First-principles data

When NaNO3 in R3m is calculated with revTPSS, the theoretical smallest direct gap is 2.881 eV. Experimentally, unstrained Pb4SnSe4Te (alloy, Fm-3m) has a band gap of 0.14 eV (300 K, handbook value). When Pb4SnSe4Te in R3m ((0001) plane strained biaxially by -0.75%) is calculated with DFT-LDA (remark: doubtful: the gap is so narrow that the bands may be crossed or inverted), the theoretical smallest direct gap is 0.140 eV. We ran r2SCAN+D4 on ordered CdS0.5Se0.5 in P3m1 (+0.5% strain applied along the [0001] axis) and found that its theoretical smallest direct gap is 1.207 eV. We ran PBE0@PBE on a nanosheet of ordered W0.5Mo0.5Te2 and found that its theoretical smallest direct gap is 2.335 eV. When Cu3TaSe3S in R3m ((11-20) plane strained biaxially by +0.5%) is calculated with DFT (PBEsol), the theoretical smallest direct gap is 2.050 eV. When Sn3N4 (γ, spinel, Fd-3m) at ambient pressure is measured, the band gap is 1.55 eV. When Sn3N4 in P63/m (under 20 GPa pressure) is calculated with PBEsol+D3(BJ), the theoretical smallest direct gap is 0.739 eV. Experimentally, unstrained LiNbO3 (R3c) has a smallest direct gap of 3.8 eV (single crystal, optical absorption). When LiNbO3 in C2/m (-1.6% strain applied along the [100] axis) is calculated with DFT (PBE), the theoretical smallest direct gap is 3.702 eV. When Ba2BiTaO6 (R-3) is measured, the band gap is 3.2 eV (film, 40 nm, optical absorption). When Ba2BiTaO6 in C2/m (+1% (001) biaxial strain, out-of-plane dimension fixed) is calculated with DFT (PBEsol), the theoretical smallest direct gap is 2.587 eV. In the lab, unstrained Na2MoO4 (Fd-3m) shows an optical gap of 4.57 eV (absorption edge from [F(R)hv]^2 plot, UV-Vis diffuse reflectance). We ran HSE06@PBE on Na2MoO4 in Fd-3m (+2% biaxial strain in the (001) plane) and found that its theoretical smallest direct gap is 6.317 eV. We ran DFT (PBEsol) on Ba2InSbS5 in Cmc21 and found that its theoretical smallest direct gap is 1.685 eV. We ran HSE06@PBE on Bi6Te5Se in P3m1 (remark: doubtful: the k-points may have missed a band edge, or a crossing of bands) and found that its theoretical smallest direct gap is 0.214 eV. We ran WC on ordered Ge0.25Si0.75 in Pmc21 (strained +2.25% in shear between [001] and [100]) (remark: doubtful: the gap is so narrow that the bands may be crossed or inverted) and found that its theoretical smallest direct gap is 0.290 eV. When ordered In0.5Al0.5P0.5Sb0.5 in Pmm2 (strained +4.5% in shear between [010] and [100]) is calculated with WC (remark: doubtful: the gap is so narrow that the bands may be crossed or inverted), the theoretical smallest direct gap is 0.094 eV. When tetragonal KHF2 (-0.75% strain applied along the [100] axis) is calculated with SCAN, the theoretical smallest direct gap is 7.617 eV. Experiment gives Mg0.5Zn0.5O (alloy, P63mc) a band gap of 4.5 eV (film). When ordered Mg0.5Zn0.5O in Pmn21 is calculated with DFT-LDA, the theoretical smallest direct gap is 1.828 eV. Experimentally, HfO2 (phase not stated) at ambient pressure has a smallest direct gap of 5.9 eV. When fluorite HfO2 (under 4 GPa pressure) is calculated with PBEsol+U, the theoretical smallest direct gap is 3.750 eV.